Simulation summary

| formula | space group | case | experiment | functional | result |
|---|---|---|---|---|---|
| tantalum titanium vanadium carbide Ta2TiVC4 | C2/m | +1% [010] uniaxial strain | - | GGA-PBEsol | lattice parameter a 10.08 Å; b lattice parameter 3.105 Å; unit cell dimension c 5.312 Å; mass density 10.31 g/cm³; mean NN distance 2.147 Å; minimum first-shell distance around V 2.127 Å |
| Fe3Pt4Ni5 | Amm2 | +1.5% biaxial strain in the (010) plane | - | GGA-PBEsol | lattice parameter a 3.722 Å; b lattice parameter 15.40 Å; unit cell dimension c 5.277 Å; mass density 13.63 g/cm³; mean NN distance 2.531 Å; minimum first-shell distance around Ni 2.470 Å |
| InGa2P2As | I-4m2 | - | - | GGA-PBEsol | lattice parameter a 3.996 Å; unit cell dimension c 17.02 Å; mass density 4.778 g/cm³; mean NN distance 2.418 Å |
| Li-Cd-Ag-Sn compound Li5CdAg6Sn4 | Fmm2 | -2% [001] uniaxial strain | - | GGA-PBE | lattice parameter a 9.543 Å; b lattice parameter 12.25 Å; unit cell dimension c 10.28 Å; mass density 7.016 g/cm³; mean NN distance 2.907 Å; minimum first-shell distance around Ag 2.888 Å |
| delta-MoN | P63mc | - | a = 5.725, c = 5.608 Å (hexagonal, superstructure cell with doubled axes); MoN (hexagonal): density = 9.2 g/cm³ (298 K) | GGA-PBEsol | lattice parameter a 5.691 Å; unit cell dimension c 5.618 Å; mass density 9.271 g/cm³; mean NN distance 2.132 Å |
| GaAlNP | Pmm2 | - | - | GGA-PBE | lattice parameter a 3.510 Å; b lattice parameter 3.573 Å; unit cell dimension c 4.948 Å; mass density 3.792 g/cm³; mean NN distance 2.084 Å |
| Ti-Co-Ni-Al compound TiCoNiAl | P4mm | - | - | GGA-PBE | lattice parameter a 2.985 Å; unit cell dimension c 5.735 Å; mass density 6.254 g/cm³; mean NN distance 2.531 Å |
| Zr4O7Te | Pmm2 | - | - | GGA-PBEsol | lattice parameter a 3.494 Å; b lattice parameter 3.769 Å; unit cell dimension c 12.81 Å; mass density 5.950 g/cm³; mean NN distance 2.106 Å |
| Bi3SbTe6 | R3m | -1.6% biaxial strain in the (0001) plane | - | PBE+D3(BJ) | lattice parameter a 4.289 Å; unit cell dimension c 61.35 Å; mass density 7.719 g/cm³; mean NN distance 3.070 Å; minimum first-shell distance around Te 3.004 Å; maximum distance from Te to its first-shell neighbors 3.227 Å |
| Ag2CuAl9 | P4/mmm | - | - | r²SCAN | lattice parameter a 3.985 Å; unit cell dimension c 11.97 Å; mass density 4.561 g/cm³; mean NN distance 2.784 Å; minimum first-shell distance around Ag 2.818 Å; maximum distance from Ag to its first-shell neighbors 2.859 Å |
| strontium indium nickel oxide Sr3InNiO6 | R-3c | - | - | PBE+U | lattice parameter a 9.749 Å; unit cell dimension c 11.28 Å |
| rubidium nickel sulfide Rb2Ni3S4 | Fmmm | -0.75% [010] uniaxial strain | Rb2Ni3S4 (Fmmm): a = 9.926, b = 13.649, c = 5.875 Å (powder X-ray diffraction, on the paper's own axes) | GGA-PBEsol | lattice parameter a 5.826 Å; b lattice parameter 9.784 Å; unit cell dimension c 13.61 Å; mass density 4.071 g/cm³; mean NN distance 2.435 Å; minimum first-shell distance around S 2.177 Å |
| lead cadmium zinc selenide Pb6CdZnSe8 | P2/m | biaxially strained by +3% in the (001) plane | - | GGA-PBE | lattice parameter a 7.558 Å; b lattice parameter 4.479 Å; unit cell dimension c 14.23 Å; mass density 7.301 g/cm³; mean NN distance 2.800 Å; minimum first-shell distance around Zn 2.410 Å |
| WSSe | - | free-standing 2D crystal, uniaxial ε = +4% along the shortest lattice translation | - | r²SCAN | lattice parameter a 3.379 Å; b lattice parameter 5.561 Å; mean NN distance 2.436 Å; thickness t measured between outermost atomic centres 3.397 Å; minimum first-shell distance around S 2.390 Å; maximum distance from S to its first-shell neighbors 2.432 Å |
| cobalt hafnium zirconium silicide Co6HfZr2Si6 | C2/m | biaxially strained by -1.6% in the (001) plane | - | r²SCAN | lattice parameter a 13.98 Å; b lattice parameter 5.167 Å; unit cell dimension c 5.510 Å; mass density 7.572 g/cm³; mean NN distance 2.324 Å; minimum first-shell distance around Zr 2.819 Å |
| Mo2GaC MAX phase | - | -0.8% [1-100] uniaxial strain | unstrained Mo2GaC (P63/mmc): a = 3.01, c = 13.18 Å (powder), density = 8.79 g/cm³ (theoretical density from lattice parameters) | GGA-PBEsol | lattice parameter a 3.017 Å; unit cell dimension c 13.13 Å; mass density 8.744 g/cm³; mean NN distance 2.257 Å; minimum first-shell distance around Ga 2.738 Å; maximum distance from Ga to its first-shell neighbors 3.035 Å |